Calculated properties

beta-pyrochlore CsO$_{6}$Os$_{2}$; HSE06; V/N: 14 Å^3/atom
B$_{6}$Na$_{3}$O$_{13}$V [P2$_{1}$2$_{1}$2$_{1}$], on the r2SCAN structure; DD-r2SCANH; calculated band gap: 7.5 eV
Ag7PbP3S12 [P21/c]; BLYP (remark: it relaxed far from the starting structure); lattice constant a: 11.294 Å; b lattice parameter: 10.565 Å; c: 22.968 Å; interaxial angle β: 120.37 deg
beta-potassium borohydride; PET-OMat (a learned potential that was trained on PBE), at its own relaxed structure and not DFT's; V/N: 13 Å^3/atom; vs experiment: volume = 12.01 Å³/atom (diffraction)
CeRh3 [Pm-3m]; r2SCAN0; E$_{f}$: -0.7 eV atom⁻¹
hcp scandium [P6$_{3}$/mmc]; r²SCAN; longitudinal velocity of sound: 5.97 km/s; transverse sound velocity v$_{t}$: 3.52 km/s; θ$_{D}$: 397 K; vs experiment: longitudinal speed of sound = 5.57 km/s (polycrystal, transducer transit time), transverse speed of sound = 3.07 km/s, Debye temperature = 352 K (low-temperature limit (0 K))
UO [Fm-3m]; r²SCAN; cohesive energy: 6.76 eV atom⁻¹
GdPd$_{3}$ [Pm$\bar{3}$m]; r²SCAN; V/N: 18 Å^3/atom; vs experiment: volume = 16.98 Å³/atom (diffraction)